First-principles data

When Cu2CdSiS4 (Pmn21) is measured, the volume is 19.24 Å³/atom (diffraction).
Q: What does PBEsol give for Cu₂CdSiS₄ in Pmn2₁, orthorhombic?
A: The volume per atom is 19 Å³ per atom.

Task: estimate the DD-PBE0 result for SbO2IF8 in P21/c (at 6 GPa).
Answer: calculated VBM–CBM gap 7.0 eV

Task: estimate the r²SCAN result for Mn4Co3Pt in P4/mmm.
Answer: DOS near EF (about ±0.2 eV) 0.661 states/eV per atom, spin polarization near EF 82.47 %, G_Hill 103.1 GPa, polycrystalline Young's modulus (Hill) 262.9 GPa, C11 302.9 GPa and C12 138.8 GPa

Q: What does PBEsol give for Ga₅Al₂As₅Sb₂ in R3m, rhombohedral ([0001] axis strained uniaxially by +1.5%)?
A: The volume per atom is 25 Å³ per atom.

Q: What does PBEsol give for Cs2AlInC4O12 in P-1 (on the lattice of Cs2AlGaC4O12) (remark: doubtful)?
A: The electron effective mass m* is 1.53 mₑ.

Q: What does PBEsol give for Pb6STe5 in C2/m (-1% biaxial strain in the (010) plane)?
A: The electron effective mass m* is 0.12 mₑ.

Task: estimate the rev-vdW-DF2 result for NbZr₃Se₆Te₂ in P3m1, trigonal.
Answer: formation enthalpy -1.0 eV atom⁻¹

Q: What does HSE06 give for ordered TiSe₀.₇₅S₀.₂₅ in C2, monoclinic?
A: The volume per atom is 16 Å³ per atom.

Q: What does optPBE-vdW give for Sc₃Tl in Pm3̄m, cubic?
A: The C44 is 30.21 GPa, the Hill-averaged Poisson ratio is 0.311, the longitudinal wave speed cL in a polycrystal is 3.984 km/s, the aggregate shear-wave velocity VS is 2.088 km/s and the Debye temperature from elastic constants is 243.7 K.

Q: What does PBEsol give for tetracobalt nitride in Pm3̄m, cubic ([001] axis strained uniaxially by +2%)?
A: The volume per atom is 10 Å³ per atom.

Task: estimate the PET-OMat-S+D3(BJ) (machine-learned potential) result for SNF in P-421c.
Answer: volume per atom 15 Å³ per atom

Q: What does HSE06 give for TaNb₂W₄Ru in R3̄m, rhombohedral?
A: The calculated VBM–CBM gap is 0.0 eV.